Simulation summary

According to PBE+D3(BJ), Mo2S3Se (space group P-3m1) (+3% biaxial strain parallel to (0001)) has a volume per atom of 18.8 Å³ per atom. According to PBEsol, SnS2 (space group Fd-3m) has a volume per atom of 23.5 Å³ per atom. At the MACE-MPA-0 (machine-learned potential) level, CaCoNiAs2 (space group I-4m2) (-2% biaxial strain in the (110) plane) shows a volume per atom of 16.3 Å³ per atom. At the PBEsol level, güggenite (MgCu2O3) (+3% biaxial strain parallel to (001)) shows a volume per atom of 10.3 Å³ per atom. When unstrained MgCu2O3 (Pmmn) is measured, the volume is 9.94 Å³/atom (diffraction). At the PBE level, wurtzite InP (space group P63mc) shows a volume per atom of 26.5 Å³ per atom. Experimentally, InP (F-43m) has a volume of 25.41 Å³/atom (diffraction). According to PBE, LiBiI4 (space group Imma) has a volume per atom of 40.8 Å³ per atom. According to PBEsol, InGa5P2As4 (space group Pm) has a volume per atom of 22.7 Å³ per atom. According to PBE, Ga3Al3PAs5 (space group P3m1) has a volume per atom of 23.2 Å³ per atom. According to EAM (force field), Co2Ag3Cu (space group P2/m) has a volume per atom of 14.5 Å³ per atom. According to PBE, zinc blende SiSn has a volume per atom of 27.9 Å³ per atom. According to PBEsol, BaTaTe3 (space group P63/mmc) has a volume per atom of 30.9 Å³ per atom. At the PET-OMat-S (machine-learned potential) level, Sb4AlGaN3P3 (space group P3m1) shows a volume per atom of 23.8 Å³ per atom. At the PBE+D3(BJ) level, W3ZrSe8 (space group Pmm2) (-0.5% [001] uniaxial strain) shows a volume per atom of 20.6 Å³ per atom. At the PET-OMAD-S (machine-learned potential) level, PdIr3GeSi (space group Pmma) (at p = 3 GPa) shows a volume per atom of 13.9 Å³ per atom. According to WC, Sr3O2Se (space group P-3m1) has a volume per atom of 20.5 Å³ per atom. According to rigid-ion Morse (force field), ZrSiO4 (space group P2) has a volume per atom of 19.8 Å³ per atom. In the lab, ZrSiO4 (I41/amd) shows a volume of 10.95 Å³/atom (diffraction). According to PET-OMat-S (machine-learned potential), CuAu-ordered GaInP2 (+1.6% biaxial strain parallel to (001)) has a volume per atom of 23.9 Å³ per atom. According to PBE, In3Na5O4 (space group Cmmm) (at 5 GPa) has a volume per atom of 16.0 Å³ per atom. At the PBE+D3(BJ) level, PbSiP2 (space group P3m1) (-1% biaxial strain parallel to (0001)) shows a volume per atom of 24.9 Å³ per atom. At the PBEsol level, Rb2InCuCl6 (space group Fm-3m) (+2.4% biaxial strain parallel to (001)) shows a volume per atom of 25.6 Å³ per atom. At the PBE level, HfZrN2 (space group Pmmn) (-2% biaxial strain parallel to (001)) shows a volume per atom of 11.6 Å³ per atom. According to LDA, Cs2Nb2I3Br3 (space group Amm2) (+1% biaxial strain parallel to (001)) has a volume per atom of 32.7 Å³ per atom. According to MACE-MPA-0 (machine-learned potential), TiSiO4 (space group Cmmm) has a volume per atom of 9.3 Å³ per atom. According to PET-OMat-S (machine-learned potential), MgZn3O4 (space group Cm) has a volume per atom of 12.4 Å³ per atom.